Crystal & Space group & System & expt. & Functional & Remark & Result \\
\hline
LaGeTaO6 & #102 & - & - & DFT (r2SCAN) & - & hole effective mass (harmonic mean over directions) 4.227 m_e \\
Fe7Ni & #10 & - & - & BEEF-vdW & - & DOS within ~0.2 eV of E_F 0.897 states/eV per atom; spin polarization around the Fermi energy -0.16 %; maximum local spin moment 2.468 μB \\
Mn2FeCoNi2 & #156 & on the lattice of Mn2FePtNi2 & - & DFT (PBEsol) & - & DOS within ~0.2 eV of E_F 1.176 states/eV per atom; spin polarization around the Fermi energy -57.40 %; maximum local spin moment 3.310 μB \\
Pt3Ni4 & #146 & - & - & hybrid DFT (HSE06) & - & ΔE_f -0.3 eV per atom \\
TiGeO4 & P-421m & - & - & MACE-MPA-0 (machine-learned potential) & - & atomic volume 10 Å3/atom \\
Cu2CdSiS2Se2 & #42 & - & - & MACE-MPA-0 (machine-learned potential) & - & atomic volume 21 Å3/atom \\
KHF2 & #194 & - & KHF2 (I4/mcm): formation enthalpy = -927.7 kJ/mol (298.15 K) & DFT (r2SCAN) & - & ΔE_f -2.4 eV per atom \\
C7H5Br2NO2 & #2 & at 1.5 GPa & C7H5Br2NO2 (P-1) at ambient pressure: volume = 12.35 Å³/atom (293 K, diffraction) & rVV10 & - & atomic volume 11 Å3/atom \\
CoPtNi2Si4 & #25 & - & - & PET-OMat-S (machine-learned potential) & - & atomic volume 12 Å3/atom \\
FePtNi3 & #44 & on the lattice of FeCoNi3 & - & DFT (r2SCAN) & - & magnetic moment 1.1 Bohr magnetons per atom \\
MgZr4N5 & #87 & - & - & PET-OMat-S (machine-learned potential) & - & ΔE_f -1.7 eV per atom \\
Ti15Al6Bi2As & Fmmm & on the lattice of Ti15In6Bi2As & - & hybrid DFT (HSE06) & - & computed bandgap 0.0 eV \\
Ti6W5Al & #71 & - & - & DFT (r2SCAN) & - & atomic volume 16 Å3/atom \\
chalcopyrite MgSiP2 & I-42d & -4.5% uniaxial strain along [110], other dimensions held & unstrained MgSiP2 (chalcopyrite, I-42d): band gap = 2.03 eV & B1WC & - & computed bandgap 2.0 eV \\
Al4NAs3 & #38 & - & - & DFT (PBEsol) & - & atomic volume 19 Å3/atom \\
Ca2CuGa3Al4 & #115 & - & - & DFT (PBEsol) & - & lowest optical phonon frequency at Γ (imaginary shown as negative) 37.12 cm⁻¹ \\
LaHfNO2 & Pmma & - & LaHfNO2 (Pnma): band gap = 3.35 eV & DFT (LDA) & - & computed bandgap 1.3 eV \\
Bi3SbTe6 & #166 & R-3m order with 17% unlike pairs & - & rev-vdW-DF2 & - & atomic volume 34 Å3/atom \\
La4OsRhFe2Si8 & #8 & +1% biaxial strain in the (001) plane & - & DFT (r2SCAN) & - & atomic volume 19 Å3/atom \\
NaAlAsH & #186 & - & - & DFT (PBEsol) & - & lowest optical phonon frequency at Γ (imaginary shown as negative) 58.42 cm⁻¹ \\
Fe2B & #140 & - & saturation moment per atom = 1.27 μB (extrapolated to 0 K) & rSCAN & - & magnetic moment 1.6 Bohr magnetons per atom \\
La2CoIn8 & #123 & - & - & DFT (r2SCAN) & - & atomic volume 25 Å3/atom \\
Nb2Ti3Si4 & #14 & - & - & DFT (r2SCAN) & - & mass per unit volume 5.395 g/cm³; mean nearest-neighbour (NN) spacing 2.495 Å; lattice parameter along the a axis 6.674 Å; b lattice parameter 6.657 Å; c-axis lattice parameter 6.479 Å; interaxial angle β in the conventional cell 109.2 degrees \\
TlSrF3 & Pm-3m & on the lattice of TlYbF3 & - & DFT (PBEsol) & doubtful: two programs disagree under PBEsol & computed bandgap 4.2 eV \\
Na2H16SO12 & P-1 & +0.75% biaxial strain in the (001) plane & - & HSE06+D3 & - & longest center-to-vertex distance in the Na coordination polyhedron 2.614 Å \\
Y2Nb2CSi2 & #12 & on the lattice of Y2Cr2CSi2 & - & DFT (PBEsol) & - & DOS within ~0.2 eV of E_F 0.710 states/eV per atom \\
LuAlO3 & #160 & on the lattice of BiAlO3 & - & DFT (r2SCAN) & - & computed bandgap 4.2 eV \\
Co3Al2Si & #123 & spins ferromagnetic & - & PBEsol+SOC & - & DOS within ~0.4 eV of E_F 0.528 states/eV per atom; maximum local spin moment 0.481 μB; largest single-atom μ_orb (magnitude) 0.015 μB \\
Hf8Co & #139 & - & - & DFT (PBEsol) & - & DOS within ~0.2 eV of E_F 1.370 states/eV per atom \\
Pb3MnBi2O9 & #164 & - & - & DFT (PBEsol) & - & atomic volume 14 Å3/atom \\
Ba2Pd2Al & #43 & - & - & PET-OMat-S (machine-learned potential) & - & bulk modulus B 39 GPa \\
K2TiBr4I2 & #12 & at 6 GPa & - & DFT (PBEsol) & - & computed bandgap 0.9 eV \\